Calculated properties

FeNiGe₂ (Pmc2₁, #26), -2.25% (001) biaxial strain, out-of-plane dimension fixed
functional: PBE
calculated band-gap energy: 0.0 eV

YSc2AlN4 (Cm), +1.5% biaxial strain in the (100) plane, other dimensions held
functional: PBEsol
calculated band-gap energy: 0.3 eV

zinc blende cadmium selenide, [110] axis strained uniaxially by -1%
functional: WC
calculated band-gap energy: 0.5 eV
experiment: unstrained CdSe (zincblende, F-43m): band gap = 1.7 eV (300 K)

ordered Hf₀.₂₅Zr₀.₇₅O₂ (Cmmm, #65)
functional: PBE
calculated band-gap energy: 3.6 eV

BaPb₃ (R-3m, #166), [0001] axis strained uniaxially by -1%
functional: PBE+D3(BJ)
calculated band-gap energy: 0.0 eV
experiment: unstrained BaPb3 (R-3m): band gap = 0 eV (a metal, no gap)

ordered GaHf₀.₅Zr₀.₅P₂F (Imm2, #44), pressurized to 8 GPa
functional: PBE0
calculated band-gap energy: 0.0 eV

K6TaNbSe8 (R3)
functional: PBEsol
calculated band-gap energy: 1.8 eV

TaPt₂Te₆ (C2/m, #12), pressurized to 4.5 GPa
functional: LDA
calculated band-gap energy: 0.0 eV

La₂Mn₂O₃Se₂ (I4/mmm, #139), [100] axis strained uniaxially by -3%
functional: PBE+U
calculated band-gap energy: 1.8 eV
experiment: unstrained La2Mn2O3Se2 (I4/mmm): optical gap = 1.56 eV (single crystal, dark exciton)

YAg₂Al₃ (P6/mmm, #191), in the unit cell of YNi₂Al₃
functional: PBEsol
calculated band-gap energy: 0.0 eV

MnFeNi2 (I-4m2), +3.6% biaxial strain in the (001) plane
functional: PBEsol
remark: not the ground state
calculated band-gap energy: 0.0 eV

ZnO (zinc oxide) (P4/mmm, #123)
functional: HSE06
calculated band-gap energy: 1.2 eV
experiment: ZnO (wurtzite, P63mc): band gap = 3.37 eV (bulk)